First-principles data

Compound, Symmetry, Case, measured, Theory, Remark, Result
CoRhRuTa, "Pmmm, orthorhombic", -3% [010] uniaxial strain, -, PBEsol, -, "electronic DOS in a window of about ±0.2 eV centered on the Fermi energy 0.865 states/eV per atom; mean Fermi speed 3.976 10⁵ m/s; ΔE vs. the undeformed cell 9.555 meV per atom; uniaxial stress (+ tensile, − compressive) -7.597 GPa"
rutile TaO2, P42/mnm, -, -, PBE, -, electronic DOS in a window of about ±0.2 eV centered on the Fermi energy 0.402 states/eV per atom
O₃PbRu, "R3m, rhombohedral", using the PbZrO₃ cell parameters, -, WC, -, electronic DOS in a window of about ±0.2 eV centered on the Fermi energy 0.552 states/eV per atom; spin polarization near E_F -24.30 %; maximum local spin moment 1.305 μB
Ge₄Si₃Sn, "R3m, rhombohedral", -2.4% (101̄0) biaxial strain, -, PBEsol, -, electronic DOS in a window of about ±0.2 eV centered on the Fermi energy 0.061 states/eV per atom; ΔE vs. the undeformed cell 12.92 meV per atom; mean in-plane normal stress in the tension-positive convention -3.721 GPa
SSeZr, "P6̄m2, hexagonal", -, -, r²SCAN, doubtful, electronic DOS in a window of about ±0.2 eV centered on the Fermi energy 0.124 states/eV per atom
FeNi₃, "Pmmn, orthorhombic", -, "FeNi3 (Pm-3m): ordered moment = 2.75 μB (for Fe, neutron diffraction)", PBEsol, -, electronic DOS in a window of about ±0.2 eV centered on the Fermi energy 0.874 states/eV per atom; spin polarization near E_F -60.83 %; maximum local spin moment 2.720 μB; energy relative to the P2/m phase -34.76 meV per atom
Pb₂FeTaO₆ (lead iron tantalate), "Pmm2, orthorhombic", at p = 1.5 GPa, "Pb2FeTaO6 (alloy, R3m) at ambient pressure: ordered moment = 3.08 μB (for Fe, 10 K, neutron powder diffraction)", PBEsol, -, electronic DOS in a window of about ±0.2 eV centered on the Fermi energy 0.209 states/eV per atom; spin polarization near E_F -60.37 %; maximum local spin moment 3.905 μB
Au₂GaSb, "Pmn2₁, orthorhombic", -, -, MS2, -, electronic DOS in a window of about ±0.2 eV centered on the Fermi energy 0.382 states/eV per atom
Fe₃Mn, "Pm3̄m, cubic", +1.5% (001) biaxial strain, -, PBEsol, doubtful, electronic DOS in a window of about ±0.2 eV centered on the Fermi energy 1.602 states/eV per atom; mean Fermi speed 2.799 10⁵ m/s; ΔE vs. the undeformed cell 5.190 meV per atom; mean in-plane normal stress in the tension-positive convention 5.786 GPa
Al₈CaY, "Cmmm, orthorhombic", +1.2% [010] uniaxial strain, -, r²SCAN, -, electronic DOS in a window of about ±0.2 eV centered on the Fermi energy 0.506 states/eV per atom
YCo3B2, P6/mmm, "+3% biaxial strain in the (0001) plane, other dimensions held", -, revPBE, -, electronic DOS in a window of about ±0.2 eV centered on the Fermi energy 0.590 states/eV per atom
Pb2RuHfO6, I4/m, -, -, RPBE, -, electronic DOS in a window of about ±0.2 eV centered on the Fermi energy 0.292 states/eV per atom; spin polarization near E_F -91.21 %; maximum local spin moment 1.327 μB